DFT results

At the PBE+D3(BJ) level, CuAu-ordered GaAlN2 ((001) biaxial strain, ε_∥ = +2.4%, ε_⊥ = 0) shows a directionally averaged hole effective mass (harmonic mean) of 0.494 mₑ.
At the PBEsol level, BaMg2Sb2 (P-3m1, no. 164) shows a Debye temperature derived from elastic moduli of 249.4 K.
At the r²SCAN level, TiNbN (P3m1, no. 156) shows a formation energy from the elements of -1.2 eV/atom.
According to PET-MAD-S 1.6 (machine-learned potential), CsSnAs (P63mc, no. 186) has a compression modulus of 23 GPa.
At the PET-OMat-S (machine-learned potential) level, AlB2N2P (P3m1) shows a formation energy from the elements of -0.6 eV/atom.
At the PBEsol level, TaW3 (Pm-3m) (on the lattice of TaCo3) shows a N(E) within ~0.2 eV of E_F of 0.969 states/eV per atom and an average Fermi velocity of 4.979 10⁵ m/s.
According to PBEsol, cadmium diarsenide (I4122, no. 98) (at 1.5 gigapascals) (remark: doubtful: the gap is so narrow that the bands may be inverted) has a directionally averaged hole effective mass (harmonic mean) of 0.162 mₑ. Experimentally, CdAs2 (I4122) at ambient pressure has a hole mass of 0.094 m_e (along c, cyclotron resonance).
At the non-SCC DFTB (tight binding) level, alpha-quartz SiO2 (P3121) (+2.4% uniaxial strain along [0001]) shows a strain energy per atom of 1.440 meV atom⁻¹ and a uniaxial stress (tension positive) of 1.579 GPa.
According to PBEsol, zinc-blende cadmium sulfide (F-43m, no. 216) has a compression modulus of 61 GPa. Measurements on CdS (greenockite, P63mc) find a bulk modulus of 60.7 GPa (single crystal, 298 K, adiabatic, constant electric field).
According to LAK, gallium antimonide-I has a volume per atom of 31 Å³/atom.
According to PBEsol, bcc tantalum (at 3 gigapascals) has a N(E) within ~0.2 eV of E_F of 1.286 states/eV per atom, an average Fermi velocity of 6.225 10⁵ m/s, an isotropically averaged Drude plasma energy of 9.225 eV and an orientationally averaged ρλ figure of merit of 4.078 10⁻¹⁶ Ω m². As measured, Ta (Im-3m) at ambient pressure has a plasma energy of 7.2 eV (295 K, Drude fit).
At the rev-vdW-DF2 level, antifluorite Li2S (Fm-3m) shows a calculated band gap of 3.4 eV.